Calculated properties

Within r²SCAN+rVV10, Rh2Al2Bi [P21/m] is found to have a net magnetization of 0.00 μB per atom.
FePd2Cu [P4/mmm] was studied in DFT (r2SCAN), where its net magnetization equals 0.00 μB per atom.
Within DFT (r2SCAN), Ho3Hf5Os8 [Pm-3m] (remark: 4f moments left out) is found to have a net magnetization of 0.00 μB per atom.
LiCr5As6 [Pnnm] was studied in DFT (r2SCAN), where its net magnetization equals 0.00 μB per atom.
Within DFT (r2SCAN), AlHf3N5 [C2/m] is found to have a net magnetization of 0.00 μB per atom.
Mg3MnCoNi [F-43m] was studied in DFT (r2SCAN), where its net magnetization equals 0.00 μB per atom.
Ru2VO6 [P21/c] was studied in r²SCAN+U, where its net magnetization equals 0.00 μB per atom.
AlC [P3m1] was studied in r²SCAN+rVV10, where its net magnetization equals 0.00 μB per atom.
Within DFT (r2SCAN), Co6InN3 [Pmm2] (remark: the magnetic order is undecided) is found to have a net magnetization of 1.05 μB per atom.
Within r²SCAN+U+rVV10, KV3Si6O17 [Cm] is found to have a net magnetization of 0.00 μB per atom.
Within DFT (r2SCAN), CuSi [P63/mmc] is found to have a net magnetization of 0.00 μB per atom.
Within r²SCAN+rVV10, AgAuS [P21/m] is found to have a net magnetization of 0.00 μB per atom.
Within DFT (r2SCAN), Mn3Co2Ge5 [P2/m] (remark: the magnetic order is undecided) is found to have a net magnetization of 0.16 μB per atom.
ZnGa2TiO6 [R-3m] was studied in DFT (r2SCAN), where its net magnetization equals 0.00 μB per atom.
Within r²SCAN+rVV10, CuIn2Si2N5 [P21] is found to have a net magnetization of 0.00 μB per atom.
Within r²SCAN+rVV10, SiTeSe [I41/acd] is found to have a net magnetization of 0.00 μB per atom.
Within r²SCAN+U, Ni2ZrO4 [P2/c] (remark: the magnetic order is undecided) is found to have a net magnetization of 0.11 μB per atom.
ordered Sc0.75In0.25N [P4mm] was studied in DFT (r2SCAN), where its net magnetization equals 0.00 μB per atom.
Within r²SCAN+rVV10, Au4MoTe4 [P-1] is found to have a net magnetization of 0.00 μB per atom.
MgNiFe2O6 [P-3m1] was studied in r²SCAN+U (remark: the magnetic order is undecided), where its net magnetization equals 0.00 μB per atom.
Within DFT (r2SCAN), hexagonal GeO2 is found to have a net magnetization of 0.00 μB per atom.
MoFe3Au3ZnSn [P3m1] was studied in DFT (r2SCAN), where its net magnetization equals 0.00 μB per atom.
Within DFT (r2SCAN), CaNi2 [I41/amd] is found to have a net magnetization of 0.21 μB per atom.
PaNiAg4 [Cmcm] was studied in DFT (r2SCAN) (remark: the magnetic order is undecided), where its net magnetization equals 0.05 μB per atom.
Within DFT (r2SCAN), CuAlS2 [P-42m] is found to have a net magnetization of 0.00 μB per atom.
Mo3S7 [Cm] was studied in r²SCAN+rVV10, where its net magnetization equals 0.00 μB per atom.
Cd2TaN3 [Cmc21] was studied in B3LYP, where its net magnetization equals 0.00 μB per atom.
ordered Mg0.4Cd0.6GeP2 [I-4] was studied in hybrid DFT (HSE06), where its net magnetization equals 0.00 μB per atom.
InSnSb [I-4m2] was studied in r²SCAN+rVV10, where its net magnetization equals 0.00 μB per atom.
Within r²SCAN+rVV10, CdAlGeAs3 [C2] is found to have a net magnetization of 0.00 μB per atom.
PbSn6GeS8 [Pm] was studied in r²SCAN+rVV10, where its net magnetization equals 0.00 μB per atom.
Within DFT (r2SCAN), TiFeCoSi [Fm-3m] (remark: the magnetic order is undecided) is found to have a net magnetization of 0.00 μB per atom. Measurements on TiFeCoSi (F-43m) find a saturation moment per atom of 0.3108 μB (magnetometry).